Computed values

CuCrSe2 (space group R3m) by PET-OMat-S (machine-learned potential) → volume 19.3 Å³/atom; vs experiment: volume = 18.89 Å³/atom (diffraction)
SnHf5Se12 (space group F222) by PET-OMat-S (machine-learned potential) → formation energy -1.09 eV/atom
KRhSe2 (space group R-3m) by WC → volume 22.4 Å³/atom
AlS (space group P6_3/mmc), at 1.5 GPa by HSE06+D3 → computed smallest direct gap 3.163 eV
AlInAu2S2Se2 (space group C2), biaxially strained by -3% in the (010) plane, cell otherwise fixed by r2SCANh → computed smallest direct gap 2.902 eV
RuHfZr (space group I4mm) by DFT-PBEsol → bulk modulus 155 GPa
Sr3Sc2O6 (space group I4/mmm) by DD-r2SCANH → computed smallest direct gap 5.159 eV
2H-CuScO2 (space group P6_3/mmc), -2% uniaxial strain parallel to [0001] by PET-OMat-S+D3(BJ) (machine-learned potential) → volume 12.7 Å³/atom; vs experiment: unstrained CuScO2 (P63/mmc): volume = 12.79 Å³/atom (250 K, diffraction)